Simulation summary

- hexagonal Cl3La: HSE06@PBE calculated smallest direct gap 6.618 eV; vs experiment: band gap 7.0 eV
- NbMoSe4, sheet: DFT-PBE mean distance to the nearest neighbour 2.563 Å, height between the outermost atoms 3.370 Å, lattice constant a 3.405 Å, lattice constant b 5.898 Å, mean distance from the Nb site to its 6 nearest neighbours 2.593 Å
- Pb5SSe2Te2 (R3m, #160), (0001) plane strained biaxially by +2.4%: DFT-PBE calculated smallest direct gap 0.495 eV
- alpha-cristobalite O2Si (P41212, #92): DFT-PBEsol shear modulus (Hill average) 39.55 GPa, Young's modulus (Hill average) 59.68 GPa, elastic constant C11 52.01 GPa, elastic constant C12 3.46 GPa, elastic constant C13 -8.10 GPa, elastic constant C33 43.80 GPa; vs experiment: shear modulus 39.1 GPa (Hill average of Brillouin-scattering elastic constants), Young's modulus 65.2 GPa (low cristobalite), C11 59.4 GPa (single crystal, Brillouin scattering), C12 3.8 GPa (single crystal, Brillouin scattering), C13 -4.4 GPa (single crystal, Brillouin scattering), C33 42.4 GPa (single crystal, Brillouin scattering)
- α-cristobalite-like CO2 (P41212), -2.4% biaxial strain in the (001) plane: DFT-PBEsol electron effective mass 0.86 electron masses
- AlB3N4 (Pmm2, #25): GFN1-xTB (tight binding) (remark: doubtful: it relaxed to a cell whose proportions differ from the given one's by over 8%) volume 11.5 Å³ per atom
- Li4O4Si (Cmcm, #63), with the lattice vectors of Li4GeO4: vdW-DF-cx electron effective mass 0.58 electron masses
- Fe2Mn (P-3m1, #164), (10-10) plane strained biaxially by -0.75%: DFT-PBE volume 11.2 Å³ per atom
- AuMgP (Pnma, #62): MACE-MPA-0 (machine-learned potential) volume 17.8 Å³ per atom
- LaYO3 (P3m1): HSE06@PBE calculated smallest direct gap 6.373 eV
- Cd5MgS3Se3 (P3m1, #156), (0001) plane strained biaxially by -0.5%: DFT-PBE energy relative to the unstrained cell 0.476 meV/atom, mean in-plane stress, positive in tension -0.419 GPa
- NiIn2 (I4/mmm): DFT-PBEsol (remark: doubtful) mean Fermi velocity 7.087 10⁵ m/s
- GePd2Pt2Si3 (Pm, #6), (001) plane strained biaxially by +2%: DFT-PBE volume 16.0 Å³ per atom
- CuZnSTe (R3m): MACE-MPA-0 (machine-learned potential) lowest optical phonon at the zone centre (negative if imaginary) 52.23 cm⁻¹
- Al2N3Sc (P3m1, #156): DFT-PBEsol (remark: without LO-TO splitting) highest zone-center phonon 765 cm⁻¹
- O4TiV (Pmn21, #31): MACE-MPA-0 (machine-learned potential) volume 10.6 Å³ per atom
- Ga2O5Si (Pnma, #62): DFT-PBE electron effective mass 0.34 electron masses
- Co9IrRh2 (P-62m, #189), (0001) plane strained biaxially by +0.75%: MACE-MPA-0 (machine-learned potential) energy relative to the unstrained cell 1.958 meV/atom, mean in-plane stress, positive in tension 3.405 GPa
- MgO2Sn (Imma, #74), uniaxially strained by -3.6% along [010]: PBE+D3(BJ) electron effective mass 0.32 electron masses
- AlB7As8 (Imm2): PET-OMat-S+D3(BJ) (machine-learned potential) volume 19.3 Å³ per atom
- Co2NiPtSi4 (Pm, #6), at p = 4.5 GPa: DFT-PBE volume 12.5 Å³ per atom
- Ga3AlO6 (Cm), -1.5% biaxial strain in the (010) plane: DFT-PBEsol energy relative to the unstrained cell 5.882 meV/atom, mean in-plane stress, positive in tension -5.891 GPa
- B2BaMnO6 (R-3c, #167): PBE+U largest spin moment on one atom 3.190 μB
- N5Nb3TaV (R3m, #160), at p = 6 GPa: DFT (r2SCAN) volume 10.2 Å³ per atom